{"compound": "Cu3Nb2O8", "space_group": "P-1", "method": "r²SCAN+D3(BJ)", "remark": "not the ground state", "largest spin moment on one atom [μB]": 0.683, "measured": "ordered moment = 0.69 μB (triclinic, polar helicoidal magnetic phase, powder, for Cu, 1.6 K)"}
{"compound": "ilmenite-type MnNaCl3", "method": "PBEsol", "largest spin moment on one atom [μB]": 4.426}
{"compound": "scheelite-type USiO4", "method": "MVS", "largest spin moment on one atom [μB]": 2.001}
{"compound": "trirutile NiSb2O6", "system": "(100) face, 7.0 Å slab", "method": "HSE06", "largest spin moment on one atom [μB]": 1.752}
{"compound": "Ca2Al2O5", "space_group": "Ima2", "system": "Sb substituting for Ca, 1 in 8", "method": "r²SCAN+D3(BJ)", "remark": "doubtful: the result may have an error that comes from the set-up or the analysis", "largest spin moment on one atom [μB]": 0.156}
{"compound": "MgMn2P2O8F2", "space_group": "P1", "method": "r2SCAN", "largest spin moment on one atom [μB]": 3.455}
{"compound": "HoAsO4", "space_group": "I41/amd, no. 141", "method": "MS1", "largest spin moment on one atom [μB]": 3.892}
{"compound": "intermetallic Co2Pt2Ni3", "space_group": "C2/m, no. 12", "system": "(100) face, 12.0 Å slab", "method": "HSE12s", "remark": "doubtful: the run may have ended in a false, metastable or unconverged electronic or spin state", "largest spin moment on one atom [μB]": 2.611}
{"compound": "intermetallic Ru2Co3Ni", "space_group": "P3m1, no. 156", "system": "(11-20) face, 6.5 Å slab", "method": "HSEsol", "largest spin moment on one atom [μB]": 2.140}
{"compound": "intermetallic PuAl2", "space_group": "Fd-3m, no. 227", "method": "B3PW91", "largest spin moment on one atom [μB]": 5.350}
{"compound": "Na2FeSe2", "space_group": "Ibam", "method": "PBEsol", "remark": "not the ground state", "largest spin moment on one atom [μB]": 3.192}
{"compound": "barium iron lead oxide (Ba3Fe2PbO9)", "space_group": "P-3m1, no. 164", "method": "HISS", "largest spin moment on one atom [μB]": 3.825}
{"compound": "chromium platinum boride (Cr2Pt6B)", "space_group": "Fm-3m, no. 225", "system": "(111) face, 4.6 Å slab", "method": "PBEsol", "remark": "doubtful: the result may have an error that comes from the set-up or the analysis", "largest spin moment on one atom [μB]": 3.130}
{"compound": "lanthanum rhodium cobalt arsenide (La2RhCo3As4)", "space_group": "P-4m2, no. 115", "method": "PBEsol", "remark": "doubtful: the k-mesh, or the interpolation on it, may be too coarse", "largest spin moment on one atom [μB]": 0.653}
{"compound": "nickel copper fluoride (NiCuF6)", "space_group": "R-3, no. 148", "system": "(11-20) face, 9.7 Å slab", "method": "HSE06", "largest spin moment on one atom [μB]": 2.209}
{"compound": "triclinic CuWO4", "space_group": "P-1", "method": "HISS", "remark": "not the ground state", "largest spin moment on one atom [μB]": 0.814, "measured": "ordered moment = 0.67 μB (for Cu)"}
{"compound": "RuK4N6O12", "space_group": "R-3, no. 148", "system": "neutral missing K atom (site 2 of 2), cell size N_atoms = 46", "method": "r²SCAN+D3(BJ)", "remark": "doubtful: the run may have ended in a false, metastable or unconverged electronic or spin state", "largest spin moment on one atom [μB]": 0.419}
{"compound": "intermetallic CoAl", "space_group": "P3m1, no. 156", "system": "(11-20) face, 5.3 Å slab", "method": "HSE06", "largest spin moment on one atom [μB]": 2.034}
{"compound": "CsFeGaF6", "space_group": "P312", "system": "(11-20) surface, 10.8 Å film", "method": "r2SCAN", "largest spin moment on one atom [μB]": 3.573}
{"compound": "chromium fluoride (CrF5)", "space_group": "C2/c, no. 15", "method": "rVV10", "largest spin moment on one atom [μB]": 0.827}
{"compound": "intermetallic TaMn4Al3", "space_group": "P4/mmm, no. 123", "system": "(110) face, 4.2 Å slab", "method": "PBEsol", "largest spin moment on one atom [μB]": 2.803}
{"compound": "Cr2Cu2Ba2TeS5", "space_group": "Pm, no. 6", "method": "PBEsol", "largest spin moment on one atom [μB]": 2.832, "energy of mixing from BaCuCrTe3 and BaCuCrS3 in the P21/m structure [meV/atom]": 44.08}
{"compound": "CuSO4", "space_group": "P21/m, no. 11", "system": "2D sheet, 2L", "method": "PBEsol+D3", "remark": "not the ground state", "largest spin moment on one atom [μB]": 0.000}
{"compound": "K3CrO8", "space_group": "I-42m", "method": "PBEsol+SOC", "largest spin moment on one atom [μB]": 1.097, "largest orbital moment on one atom, in size [μB]": 0.029}
{"compound": "KOsF6", "space_group": "R-3m", "method": "mBEEF", "largest spin moment on one atom [μB]": 2.265}
{"compound": "BaCuP2O7", "space_group": "P-1", "method": "r²SCAN+D4", "largest spin moment on one atom [μB]": 0.732}
{"compound": "Cu3AgBr2Cl6", "space_group": "Cm", "method": "HSE06+D3(BJ)", "largest spin moment on one atom [μB]": 0.628}
{"compound": "barium niobium rhodium oxide (BaNbRhO6)", "space_group": "P312, no. 149", "method": "r2SCAN", "largest spin moment on one atom [μB]": 0.999}
{"compound": "cesium chromium telluride (Cs4CrTe4)", "space_group": "I-42m, no. 121", "system": "(110) face, 21.2 Å slab", "method": "BEEF-vdW", "largest spin moment on one atom [μB]": 2.388}
{"compound": "ScGe2TaO8", "space_group": "I-4m2, no. 119", "system": "neutral H interstitial defect, cell size N_atoms = 24", "method": "LDA", "remark": "doubtful: differences from other cells or methods may come from unequal k-meshes, smearings or other settings", "largest spin moment on one atom [μB]": 0.509}
{"compound": "intermetallic Zr2MnPt9", "space_group": "P4/mmm, no. 123", "system": "neutral N interstitial defect, cell size N_atoms = 24", "method": "HSE06", "remark": "doubtful: the result may have an error that comes from the set-up or the analysis", "largest spin moment on one atom [μB]": 3.997}
{"compound": "MoOCl3", "space_group": "P21/c, no. 14", "method": "v2-sregTM", "largest spin moment on one atom [μB]": 0.816}